Computed values

When Ti₂Zr₅Hf₂O₉ (P31m) is calculated with r²SCAN+U, the V/N is 12.3 A^3/atom.
When 2H-molybdenum diselenide (P6₃/mmc) is calculated with r²SCAN+rVV10, the formation energy is -0.76 eV atom⁻¹. Experiment gives it a formation enthalpy of -234.2 kJ/mol (powder, 298.15 K, fluorine-combustion calorimetry).
We ran r²SCAN+U on V₂TiO₇ (C2) and found that its shear modulus G is 43 GPa and its elastic modulus (E) is 102 GPa.
When Gd₂BaGe₃O₁₀ (P2₁/m) (temperature: 300) is calculated with Boltzmann equation in PET-OMat, on a structure that the potential relaxed and DFT didn't, the MLIP-BTE ⟨κ_lat⟩ at 300 K is 2.30 W/(m·K), the MLIP-BTE average κ_lat at 300 K with no isotope scattering is 2.31 W/(m·K), the avg. phonon linewidth/frequency (300 K, BTE, ML potential) is 2.26 %, the relative coherence contribution to the lattice thermal conductivity at 300 K (BTE, machine-learned potential) is 14.49 %, the 4ph share of the total scattering rate of heat-carrying phonons at 300 K (phonon BTE with an ML potential) is 7.0 % and the thermal-conductivity-weighted median phonon mean free path at 300 K from the BTE with a machine-learning interatomic potential is 21.2 nm.
When LiCu2VSe4 (P-42m) is calculated with DFT-HSE06, the V/N is 24.7 A^3/atom.
When a (101̄4) slab of Ti₄SiN₃ (R3̄m) is calculated with DFT-r2SCAN, the E_surf is 1.64 J/m2.
When VSO₄ (Cmcm) (temperature: 300) is calculated with Boltzmann equation in r²SCAN (remark: without scattering by spins), the r2SCAN BTE lattice thermal conductivity at 300 K, averaged over x, y and z is 14.36 W/(m·K), the r2SCAN phonon thermal conductivity κ_ph in the direction of poorest heat conduction at 300 K is 11.6 W/(m·K) and the ratio of largest to smallest principal lattice thermal conductivity at 300 K from the phonon Boltzmann equation at the r²SCAN level is 1.61.
We ran DFT-r2SCAN on a (1 1 2) slab of nickel chromate (Cmcm) and found that its E_surf is 0.64 J/m2.
We ran DFT-r2SCAN on TiLiO₂ (Pmmn) and found that its largest atomic magnetic moment is 0.47 Bohr magnetons, its spontaneous magnetization is 0.00 T, its Fermi-level spin polarization magnitude is 0.00 % and its energy of the lowest non-ferromagnetic order relative to the ferromagnetic state is -4 meV per magnetic atom.
We ran r²SCAN+U on TlCuO (I4/m) and found that its four-phonon scattering fraction for heat-carrying modes at 300 K from the Boltzmann transport equation with r2SCAN+U is 28.0 %.
When cerium oxyselenide (I4/mmm) is calculated with DFT-HSE06, the calculated smallest direct band-gap energy E_g,dir is 2.64 eV.
When ZnMg₂O₃ (P3̄m1) (temperature: 300) is calculated with Boltzmann equation in PET-MAD, on a structure that the potential relaxed and DFT didn't, the relative coherence contribution to the lattice thermal conductivity at 300 K (BTE, machine-learned potential) is 4.66 %, the 4ph share of the total scattering rate of heat-carrying phonons at 300 K (phonon BTE with an ML potential) is 6.9 %, the thermal-conductivity-weighted median phonon mean free path at 300 K from the BTE with a machine-learning interatomic potential is 11.0 nm, the κ_lat (a axis, 300 K, MLIP-BTE) is 13.35 W/(m·K), the lattice thermal conductivity along the b axis at 300 K from the Boltzmann transport equation with a machine-learning potential is 13.35 W/(m·K) and the κ_L along c at 300 K (MLIP-BTE) is 9.31 W/(m·K).
When ordered Sc₀.₅Al₀.₅N (Pna2₁) is calculated with DFT-HSE06, the calculated smallest direct band-gap energy E_g,dir is 4.32 eV.
When alpha-arsenic telluride (C2/m) (temperature: 300, bands: hse06, carriers: holes, doping: 19) is calculated with r²SCAN's bands fitted to HSE06's (with spin-orbit coupling), the E_g of the adopted band structure in HSE06 with spin-orbit interaction is 0.58 eV.
We ran DFT-r2SCAN on Rh₃Pt₄PbO₈ (R3̄m) and found that its shear modulus G is 51 GPa and its elastic modulus (E) is 139 GPa.
We ran r²SCAN with the coupling to phonons on Ti₅O₉ (C2/m) (spin-orbit: if heavy) and found that its electronic heat capacity coefficient calculated with r2SCAN, after any correction for spin-orbit interaction is 15.08 mJ/(mol K²).